Calculated properties

Sn₂GeSi in Cm, monoclinic | LDA | density of states within about 0.2 eV of the Fermi energy 0.371 states/eV per atom | average band velocity magnitude at E_F 9.314 10⁵ m/s
SnMgSTe in R3m, rhombohedral, neutral S antisite on the Te site, 28-atom cell, μ_i = μ_i(pure element) | SevenNet-l3i5 (machine-learned potential) (remark: doubtful: it includes the strain energy of another functional's geometry) | defect formation energy -0.55 eV
BaSr2Ti3O9 in P-3m1 | SevenNet-0 (machine-learned potential) | atomic volume 12.6 A^3/atom
CdMgTe2 in P3m1, (11-20) surface, 4.6 Å film | PBEsol | ionization energy 5.85 eV
InGaAsSb in R3m, rhombohedral | PBE | length of lattice vector a 4.386 Å | unit cell dimension c 21.68 Å | density 5.259 g/cm³ | average nearest-neighbor distance 2.655 Å | separation of the closest pair of atoms 2.630 Å
ZrTiN₂ in P4/mmm, tetragonal, neutral Zr antisite on the Ti site, supercell size: 32 atoms | PW91 | density of states within about 0.4 eV of the Fermi energy 0.373 states/eV per atom
MgCdS₂(112̄0) surface in P3m1, trigonal, 10.2 Å thick layer | r2SCAN+rVV10 | γ_surf 0.64 J m-2
Ti2IrPtSi4 in Pm, Hf substituting for Ti (site 1 of 2), under +1.5% of biaxial strain in the (100) plane (on the ordered crystal's own axes), 25% Hf | PBE | density of states within about 0.4 eV of the Fermi energy 0.438 states/eV per atom
Sb₃Ga₃Se₆TeS₂, nanosheet | PBE+D3(BJ) (remark: doubtful: it includes the strain energy of another functional's geometry) | mixing energy relative to isostructural SbGaSe₂Te and SbGaSe₂S sheets -3.536 meV/atom
matlockite-type BaFCl, neutral Cl-site vacancy, supercell size: 24 atoms | PBE | M_tot per cell 1 μB | largest local spin magnetic moment μ_spin 0.015 μB
Janus PtSSe, nanosheet, 2-layer | PBE+D3(BJ) | average nearest-neighbor distance 2.447 Å | geometric thickness (center to center of the outermost atoms) 7.406 Å | mean layer spacing 4.859 Å
Ta₂O₅ (tantalum pentoxide) in Pmmn, orthorhombic, (010) face, 6.6 Å thick layer | r²SCAN | ionization energy 5.90 eV
half-Heusler TiCoAs in F4̄3m, cubic | MACE-MPA-0+D3(BJ) (machine-learned potential) | atomic volume 14.6 A^3/atom
In₃Al₂P₅ in Cm, monoclinic | PBEsol | orientationally averaged effective hole mass (harmonic average) 0.235 m_e
PNbS₄ in I4̄, tetragonal, Mo at the Nb position, site fraction 1/8 | PBEsol | largest local spin magnetic moment μ_spin 0.410 μB
Sn3PtS8 in P-1, Sb substituting for S (site 1 of 4), 1 in 16 | PBE (remark: doubtful: the moment doesn't fit the electron count, so bands are partly filled on this k-mesh) | M_tot per cell 0.778 μB | largest local spin magnetic moment μ_spin 0.381 μB
PdNiGe₂ in Pmn2₁, orthorhombic | r²SCAN | density of states within about 0.2 eV of the Fermi energy 0.304 states/eV per atom
Cs₂Au₂Br₃Cl₃ in Fmm2, orthorhombic | PET-OMAD-S (machine-learned potential) | ΔE_f -1.04 eV per atom
L12 ZrIr3 in Pm-3m, (111) surface, 9.2 Å film | PBE | density of states within about 0.2 eV of the Fermi energy 1.125 states/eV per atom
NaLiCl₂ in P4/mmm, tetragonal | BLYP | one-third of the trace of the high-frequency dielectric tensor 2.669 | static refractive index n(0) averaged over directions 1.634 | linear birefringence (e-ray index minus o-ray index) 0.000
Mo (molybdenum) in Im3̄m, cubic, (111) face, 4.5 Å thick layer | spline MEAM (force field) | γ_surf 3.23 J m-2; vs experiment: Mo (bcc, Im-3m): mean surface energy 2.2 J/m²
B4 zinc oxide(101̄0) surface, 8.5 Å thick layer | r2SCANh+D4 | ionization energy 6.56 eV; vs experiment: ionisation energy 8 eV ((10-10) face)
Al2PAs in P3m1, neutral Al vacancy (next to 1 As and 3 P), 36-atom cell | HSEsol | theoretical max. energy gap near E_F 1.696 eV | theoretical E_gap (HOMO-LUMO) 0.259 eV | largest local spin magnetic moment μ_spin 0.248 μB
GeSiP₂ in Cm, monoclinic | r2SCAN+D3(BJ)-ATM (remark: doubtful) | CBM effective mass 0.37 m_e
AlGa3Sb3As in Amm2 | r2SCAN+rVV10 | atomic volume 27.2 A^3/atom
α-lanthanum disulfide in P2₁/c, monoclinic, Sb at the S position (next to 5 La), site fraction 1/16 | WC (remark: doubtful: the moment doesn't fit the electron count, so bands are partly filled on this k-mesh) | theoretical E_gap (HOMO-LUMO) 0.000 eV
YScO3 in R3c, (11-20) surface, 5.5 Å film | LDA | CBM depth below vacuum 2.98 eV
ScInN₂(112̄0) surface in P3m1, trigonal, 7.1 Å thick layer | B3LYP+D3(BJ)-ATM | ionization energy 5.31 eV
MgGeP2 in Pna21, Si substituting for Ge, 1 in 8 | PW91 (remark: doubtful: it includes the strain energy of another functional's geometry) | ΔE_sub -0.48 eV
MgCuAl2 in Cmcm, Co substituting for Cu, 1 in 8 | PBEsol | length of lattice vector a 3.942 Å | unit cell dimension b 9.194 Å | unit cell dimension c 7.103 Å | mean distance between the dopant and its 9 nearest neighbours 2.516 Å | ΔV/V (per-atom volumes) -0.613 %
ZrN (zirconium nitride) in Immm, orthorhombic | PBEsol | density of states within about 0.4 eV of the Fermi energy 0.325 states/eV per atom | ħω_p (directional average) 8.896 eV | ρ_0λ averaged over transport directions 6.623 10⁻¹⁶ Ω m²; vs experiment: ZrN (Fm-3m): plasma energy 8.07 eV (film, 295 K, Drude-Lorentz fit to published optical spectra)
In₂Ga₂SSe₃ in P3m1, trigonal, Ge at the Ga position (site 2 of 2), site fraction 1/8 | PBE+D3(BJ) (remark: doubtful: the moment doesn't fit the electron count, so bands are partly filled on this k-mesh) | M_tot per cell 0.735 μB | largest local spin magnetic moment μ_spin 0.095 μB